LiCaLaP$_{2}$ (space group Cmc2$_{1}$, orthorhombic) | r²SCAN | cell volume per atom: 23.5 Å³/atom
CaRu4Zn2Ge2 (space group I4/mmm) | r²SCAN | cell volume per atom: 16.0 Å³/atom
CsGa$_{27}$Ge$_{25}$Te$_{26}$ (space group P3, trigonal) | r2SCAN+rVV10 | cell volume per atom: 31.5 Å³/atom
WIr$_{2}$ (space group Cmcm, orthorhombic) | r²SCAN | cell volume per atom: 14.6 Å³/atom
arsenic dioxide (AsO$_{2}$) (space group Pnma, orthorhombic) | r2SCAN+rVV10 | cell volume per atom: 13.4 Å³/atom [experiment: volume 13.63 Å³/atom (diffraction)]
ferrous aluminate (FeAl$_{2}$O$_{4}$) (space group I4$_{1}$/amd, tetragonal) | r2SCAN+U | cell volume per atom: 9.7 Å³/atom [experiment: FeAl2O4 (Fd-3m): volume 9.69 Å³/atom (diffraction)]
As2O3 (space group Fmm2) | r2SCAN+D4 | cell volume per atom: 18.8 Å³/atom [experiment: As2O3 (P21/c): volume 15.30 Å³/atom (diffraction)]
Hg2PdI6 (space group No. 2) | optB86b-vdW | cell volume per atom: 37.0 Å³/atom
TlAgCdSe2 (space group P2/m) | r2SCAN+rVV10 | cell volume per atom: 26.4 Å³/atom
IrGe (space group P2$_{1}$3, cubic) | r²SCAN | cell volume per atom: 16.0 Å³/atom [experiment: IrGe (Pnma): volume 15.37 Å³/atom (diffraction)]
gallium(II) oxide (GaO) (space group P6$_{3}$/mmc, hexagonal) | r2SCAN+rVV10 | cell volume per atom: 13.2 Å³/atom
UCI (space group C2/m, monoclinic), spin-unpolarized | r2SCAN+rVV10 | cell volume per atom: 23.1 Å³/atom
Cu3MgCo4O12 (space group Im-3) | r²SCAN | cell volume per atom: 8.7 Å³/atom
KLuP$_{2}$S$_{6}$ (space group P-1, triclinic) | r²SCAN | cell volume per atom: 22.5 Å³/atom
UTi$_{2}$Ta$_{2}$N$_{5}$ (space group R-3m, rhombohedral) | r²SCAN | cell volume per atom: 10.8 Å³/atom
LaAuIn (space group P-6m2, hexagonal) | r²SCAN | cell volume per atom: 26.1 Å³/atom [experiment: LaAuIn (P-62m): volume 24.79 Å³/atom (diffraction)]
K$_{2}$CoCl$_{2}$F$_{4}$ (space group C2/m, monoclinic) | r2SCAN+U | cell volume per atom: 18.5 Å³/atom
SrCaFe2O5 (space group Cm) | r2SCAN+U | cell volume per atom: 13.0 Å³/atom
NbCoB$_{2}$ (space group Pnma, orthorhombic), spin-unpolarized | r²SCAN | cell volume per atom: 9.5 Å³/atom [experiment: NbCoB2 (Pnma): volume 9.72 Å³/atom (diffraction)]
HfSnO3 (space group R-3c) | r2SCAN+rVV10 | cell volume per atom: 13.5 Å³/atom
Ni$_{3}$InH (space group P6$_{3}$/mmc, hexagonal) | r²SCAN | cell volume per atom: 10.4 Å³/atom
cerium disilicide (CeSi$_{2}$) (space group I4$_{1}$/amd, tetragonal) | GGA-PBE | cell volume per atom: 19.9 Å³/atom
K$_{2}$NaAlAs$_{2}$ (space group Ibam, orthorhombic) | r²SCAN | cell volume per atom: 27.1 Å³/atom
PtKrF$_{6}$ (space group P-1, triclinic) | r²SCAN | cell volume per atom: 18.4 Å³/atom
Th$_{2}$Pt$_{3}$Si (space group P4/nmm, tetragonal), spin-unpolarized | r²SCAN | cell volume per atom: 21.0 Å³/atom
Mg3Mn2VO6 (space group C2) | r2SCAN+U | cell volume per atom: 10.0 Å³/atom
Hf$_{3}$MnIr$_{2}$ (space group Cmmm, orthorhombic) | r²SCAN | cell volume per atom: 16.8 Å³/atom
TiPdGe (space group P-62m, hexagonal) | r²SCAN | cell volume per atom: 15.5 Å³/atom [experiment: volume 15.52 Å³/atom (293 K, diffraction)]
Y3RhAl5 (space group P-62m) | r²SCAN | cell volume per atom: 20.5 Å³/atom
CsTaS$_{3}$ (space group Cmc2$_{1}$, orthorhombic) | r2SCAN+rVV10 | cell volume per atom: 27.6 Å³/atom
CsYHgS$_{3}$ (space group Cmcm, orthorhombic) | r2SCAN+rVV10 | cell volume per atom: 28.1 Å³/atom
Zr$_{5}$TaC$_{3}$ (space group P31m, trigonal) | r²SCAN | cell volume per atom: 16.6 Å³/atom